Calculated properties

1. tantalum monophosphide (TaP) [P-6m2]: r2SCAN density of states N(E) averaged over approximately E_F ± 0.2 eV 0.147 states/eV per atom
2. TaNb2C3 [P-3m1], using the TaNb2N3 cell parameters: LDA density of states N(E) averaged over approximately E_F ± 0.2 eV 0.328 states/eV per atom
3. Ga7AlP2As6 [R3], biaxially strained by -1.2% in the (0001) plane: PBEsol unit-cell parameter a 9.584 Å, c-axis length 11.98 Å, crystal density 5.368 g/cm3, average nearest-neighbor distance 2.382 Å, minimum first-shell distance around As 2.415 Å, longest As bond length in the first coordination shell 2.490 Å
4. Pt3S3Te2Se, 2D sheet: PBE (remark: doubtful) IP 5.00 eV
5. GaAlB2N4 [P-6m2]: MACE-MPA-0+D3(BJ) (machine-learned potential) bulk modulus B 133 GPa
6. zirconium triselenide (ZrSe3) [P21/m], uniaxial strain ∥ [100]: +1.5%, transverse dimensions constant: rev-vdW-DF2 computed E_gap 0.16 eV; vs expt.: unstrained ZrSe3 (P21/m): band gap 1.1 eV (single crystal, 295 K, optical absorption)
7. TaNb2PO10 [Pm]: r2SCAN (remark: doubtful) harmonic mean of the directional hole effective masses 6.897 m_0
8. MgZn2O3 [P3m1], biaxially strained by +2.25% in the (0001) plane: PBE relative change in the (0001) interplanar spacing -2.393 %
9. MgFeGe [P-62m]: r2SCAN (remark: doubtful) V/N 16.0 Å³/atom
10. zinc-blende cadmium(II) sulfide [F-43m], uniaxial strain ∥ [001]: +2%, transverse dimensions constant: PBEsol (remark: without LO-TO splitting) highest-frequency Γ mode without LO–TO splitting 229 1/cm; vs expt.: CdS (F-43m): highest zone-centre phonon 246 cm⁻¹ (film, 4.1 nm, 100 K, in situ resonant Raman)
11. MgCdGa4O8 [F-43m]: GFN1-xTB (tight binding) polycrystalline longitudinal sound velocity 4.900 km s⁻¹, S-wave velocity of the polycrystalline material 2.364 km s⁻¹, elastic Debye temperature θ_D 349.7 K
12. ordered Sn0.625Ge0.375O [Cm]: r2SCAN+rVV10 electron effective mass m* 0.41 m_0